Computed values

When Cd₃O₂Cl₂(001) surface (P2₁/c) (11.9-Å-thick slab) is calculated with PBEsol, the theoretical lowest direct bandgap is 1.519 eV.
We ran optB88-vdW on a neutral H interstitial (Hᵢ) in La₆As₂P₃Se (P-1) (36-atom simulation cell, with respect to the elemental phases) (remark: doubtful: it includes the strain energy of another functional's geometry) and found that its energy of formation is 0.35 eV.
As measured, MgO2 (Pa-3) has an optical gap of 4.41 eV (nanostructure, UV-Vis absorption). When As incorporated on the Mg sublattice (AsMg) in cubic magnesium peroxide (1/16 substitution) is calculated with HSE06 (remark: doubtful: the run may have ended in a false, metastable or unconverged electronic or spin state), the theoretical largest energy gap near the Fermi level is 2.967 eV and the theoretical electronic gap between occupied and empty levels is 0.000 eV.
We ran HSE06 on Sc₃Rh₄Zn(10-10) surface (R-3m) (5.1-Å-thick slab) and found that its density of states N(E) averaged over approximately EF ± 0.2 eV is 0.410 states/eV per atom.
When the (101) surface of L10 VIr (P4/mmm) (8.7 Å film) is calculated with MS-PBEl, the work function Φ is 4.39 eV.
We ran PBEsol on a neutral Cu-on-Ag antisite (next to 8 Ag and 4 Cu) in Ag4Cu (I4/mmm) (25-atom cell) and found that its density of states N(E) averaged over approximately EF ± 0.4 eV is 0.259 states/eV per atom.
We ran r2SCAN on La₅Cu₄Zn(101) surface (P4/mmm) (14.1-Å-thick slab) and found that its average distance from each atom to its closest neighbor is 2.853 Å, its film thickness (nucleus to nucleus) is 12.86 Å and its shortest interatomic contact is 2.489 Å.
We ran LDA on Zr₂Ru₃In (P4/mmm) and found that its density of states N(E) averaged over approximately EF ± 0.4 eV is 0.446 states/eV per atom.